Simulation summary

Mo1 N2 Zr1 [#187] by r2SCAN+rVV10 -> average DOS within approximately ±0.2 eV of the Fermi level 0.222 states/eV per atom
Ag2 Ba1 Se4 Sn1 [#23] by MACE-MPA-0+D3(BJ) (machine-learned potential) -> V/N 27.1 Å³/atom [measured: volume = 27.81 Å³/atom (298 K, diffraction)]
CrI2 [P21] by r2SCAN+D3(BJ) -> CBM effective mass 1.20 m_e
Bi2 S4 Zn1, 2D form by r²SCAN -> ionization energy 6.21 eV
ordered HfSn0.5Si0.5O4 [#119] by r²SCAN (remark: doubtful) -> orientationally averaged effective hole mass (harmonic average) 3.707 m_e
Al3 O6 Y1 [#146], cell parameters taken from InAl3O6 by GGA-PBE -> average nearest-neighbor distance 1.908 angstrom, average nearest-neighbor distance at the 6-coordinate Y site 2.296 angstrom
S3 Se1 Ti1 W1, 2D form by GGA-PBEsol -> average DOS within approximately ±0.2 eV of the Fermi level 0.556 states/eV per atom
Mo1 Se1 Te1, 2D form, -1.2% in-plane uniaxial strain perpendicular to the shortest lattice vector by PET-OMAD-S (machine-learned potential) -> strain-induced change in total energy 1.361 meV per atom, 2D uniaxial stress σ (positive in tension) -1.110 N/m
Au1 Cu1 Sn2 [#58] by RPBE -> V/N 22.3 Å³/atom
Cs2SrV4O12 [P4/mmm], -3% uniaxial strain along [001] by MACE-MPA-0+D3(BJ) (machine-learned potential) -> strain-induced change in total energy 3.722 meV per atom, axial stress under uniaxial loading (tensile positive) -2.061 GPa
ordered AlAs0.75P0.25 [#215] by GGA-PBEsol (remark: without LO-TO splitting) -> highest Γ-point phonon frequency 389 cm-1
ordered Ge0.5Si0.5O2 [#65], (001) plane strained biaxially by +1% by HSE06@PBE -> calculated bandgap energy 4.91 eV
ordered W0.75Mo0.25Te2 [#187], -2.4% strain applied along the [11-20] axis by GGA-PBEsol -> calculated Eg (direct) 0.957 eV
Ag2 Cu1 Sn1 [#6] by GGA-PBEsol -> enthalpy of formation 0.02 eV per atom
ordered SrTi0.5Zr0.5O3 [#123] by GGA-PBEsol (remark: doubtful) -> CBM effective mass 0.58 m_e
quartz (SiO2) [#154], +2.25% [0001] uniaxial strain, lateral dimensions fixed by GGA-PBEsol -> calculated bandgap energy 5.65 eV [measured: unstrained SiO2 (quartz, P3121): band gap = 9.0 eV (approximate)]